Simulation summary

CsCl-type GaRh was studied in PBE+D3, where its atomic volume equals 13.5 Å3/atom. Experiment gives it a volume of 13.55 Å³/atom (diffraction).
Within LAK, tetragonal Mn<sub>2</sub>B is found to have a local spin moment on Mn of 2.89 Bohr magnetons and a local spin moment on B of 0.00 Bohr magnetons.
orthorhombic ZnHo<sub>2</sub>BaO<sub>5</sub> [Pnma] was studied in PBE+D3 (remark: 4f levels left out), where its theoretical band-gap energy equals 3.12 eV.
Within r2SCAN meta-GGA, Ba3V4O13 [C2/c] (on the r2SCAN+D4 structure) is found to have an electronic part of the relative permittivity (ε<sub>el</sub>) of 3.35.
Within RPBE, UAs2 [P4/nmm] is found to have an atomic volume of 21.7 Å3/atom. Experimentally, it has a volume of 21.15 Å³/atom (diffraction).
Within r²SCAN+rVV10, cubic Ag<sub>3</sub>Ba<sub>4</sub>Ge<sub>20</sub> [Pm-3n] is found to have a longitudinal velocity of sound of 4.07 km s⁻¹, a transverse acoustic velocity of 2.14 km s⁻¹ and a Debye temperature θ<sub>D</sub> of 248 K. Experimentally, Ag3Ba4Ge20 (Pm-3n) has a Debye temperature of 231 K (type-I clathrate, diffraction, powder XRD ADPs).
orthorhombic Sn<sub>2</sub>Hg<sub>3</sub>K<sub>2</sub>S<sub>8</sub> [Aea2] (structure from r2SCAN with the rVV10 vdW correction) was studied in DD-RSH-CAM with spin-orbit coupling, where its theoretical min. direct gap equals 3.56 eV.
pyrochlore Re<sub>2</sub>Cd<sub>2</sub>O<sub>7</sub> was studied in HSEsol, where its atomic volume equals 11.8 Å3/atom. When it is measured, the volume is 12.13 Å³/atom (diffraction).
Within SCAN, PbF2 [Fm-3m] is found to have a longitudinal velocity of sound of 3.81 km s⁻¹, a transverse acoustic velocity of 1.79 km s⁻¹ and a Debye temperature θ<sub>D</sub> of 232 K. As measured, it has a longitudinal speed of sound of 3.43 km/s (fluorite, polycrystal), a transverse speed of sound of 1.7 km/s (fluorite, 298 K, Hill average of single-crystal elastic constants, resonance) and a Debye temperature of 225 K (cubic, single crystal).
Within PBE+D3, hexagonal Co<sub>3</sub>YB<sub>2</sub> [P6/mmm] is found to have a local spin moment on Co of 0.00 Bohr magnetons.
Within revPBE+D3, downeyite (SeO<sub>2</sub>) is found to have a theoretical band-gap energy of 3.38 eV.
Within OFR2, B2 NiAl [Pm-3m] is found to have an isotropic modulus of rigidity of 79.6 GPa, an isotropic Young's modulus of 207 GPa, an orientation-averaged Poisson's ratio of 0.301, a single-crystal elastic constant C11 of 224 GPa, a single-crystal elastic constant C12 of 149 GPa and a single-crystal elastic constant C13 of 149 GPa. In experiments on it, the shear modulus is 71.5 GPa (polycrystal, 295 K), the Young's modulus is 183.1 GPa (ultrasonic pulse-echo), the Poisson's ratio is 0.313 (298 K), the C11 is 212 GPa (B2, single crystal, 298 K) and the C12 is 143 GPa (B2, single crystal, 298 K).
Within DFT (PBE), orthorhombic YFeO3 [Pnma] (remark: the highest of several in any direction) is found to have a longitudinal optical phonon frequency at the Γ point of 545 cm⁻¹.
Heusler AlHfPd<sub>2</sub> [Fm-3m] was studied in RPBE, where its atomic volume equals 17.0 Å3/atom.
Within r²SCAN+D3, cubic Mn<sub>3</sub>Si [Fm-3m] is found to have a local spin moment on Mn of 3.02 Bohr magnetons. Experiment gives Mn3Si (Fm-3m) an ordered moment of 1.72 μB (single crystal, for Mn, single-crystal neutron diffraction).
Within DFT (PBEsol), Fe2P-type Pt<sub>2</sub>Ge is found to have an enthalpy of formation of -0.38 eV per atom.
Within r2SCAN meta-GGA, tetragonal CuBaSF [P4/nmm] is found to have an enthalpy of formation of -2.29 eV per atom.
rock-salt LaSe [Fm-3m] was studied in r²SCAN0, where its unit-cell parameter a equals 6.087 Å. In the lab, it shows a = 6.067 Å (fcc).
magnetite (Fe<sub>3</sub>O<sub>4</sub>) was studied in r²SCANh, where its unit-cell parameter a equals 8.381 Å. As measured, Fe3O4 (Fd-3m) has a = 8.391 Å (magnetite, natural mineral from schist).
MgCaSiO<sub>4</sub> olivine was studied in rev-vdW-DF2, where its single-crystal elastic constant C33 equals 221 GPa, its single-crystal elastic constant C44 equals 60.7 GPa and its single-crystal elastic constant C66 equals 49.6 GPa.
phenakite (Be<sub>2</sub>SiO<sub>4</sub>) was studied in r²SCANh, where its atomic volume equals 8.7 Å3/atom. When it is measured, the volume is 8.82 Å³/atom (diffraction).
Within revTPSS, monoclinic Al<sub>13</sub>Fe<sub>4</sub> is found to have an atomic volume of 14.0 Å3/atom.
rhombohedral Tl<sub>3</sub>AsSe<sub>3</sub> [R3m] was studied in revPBE (remark: it relaxed far from the starting structure), where its unit-cell parameter a equals 10.592 Å and its c lattice constant equals 7.948 Å. When it is measured, a = 9.87, c = 7.094 Å (single crystal).
hexagonal InTbO<sub>3</sub> [P6<sub>3</sub>cm] was studied in HSE06 hybrid DFT (remark: 4f levels left out), where its theoretical min. direct gap equals 3.82 eV.
LiGdF4 [I41/a] was studied in vdW-DF3-opt2, where its magnetic moment per atom equals 1.17 μ_B/atom.
Within rev-vdW-DF2, B2 MgY [Pm-3m] is found to have an atomic volume of 26.9 Å3/atom. In experiments on MgY (Pm-3m), the volume is 27.65 Å³/atom (diffraction).
Within DFT-LDA, c-BP (remark: without LO-TO splitting) is found to have a top zone-centre optical mode of 822 cm⁻¹. Experiment gives BP (F-43m) a highest zone-centre phonon of 794 cm⁻¹ (zinc blende, 300 K, Raman scattering).
Within vdW-DF-cx, rhombohedral BiTlS<sub>2</sub> [R-3m] is found to have an atomic volume of 26.5 Å3/atom. Experimentally, it has a volume of 26.59 Å³/atom (295 K, diffraction).
cubic GaAs was studied in vdW-DF-cx, where its longitudinal velocity of sound equals 4.85 km s⁻¹, its transverse acoustic velocity equals 2.84 km s⁻¹ and its Debye temperature θ<sub>D</sub> equals 328 K. In experiments on it, the longitudinal speed of sound is 5.15 km/s (acoustic velocity for backward Brillouin scattering), the transverse speed of sound is 3.35 km/s (single crystal, 300 K, piezoelectrically active shear mode) and the Debye temperature is 344 K (zincblende, 300 K).
Within r²SCAN0, chalcopyrite GaAgS<sub>2</sub> [I-42d] (remark: without LO-TO splitting) is found to have a top zone-centre optical mode of 377 cm⁻¹. In experiments on GaAgS2 (I-42d), the highest zone-centre phonon is 368.3 cm⁻¹ (E(TO) mode).
Within optB86b-vdW, orthorhombic SnZrS<sub>3</sub> [Pnma] is found to have an enthalpy of formation of -1.21 eV per atom.
Dy3Ga5O12 [Ia-3d] was studied in r²SCAN+D4, where its unit-cell parameter a equals 12.235 Å. When it is measured, a = 12.306 Å (300 K, diffraction).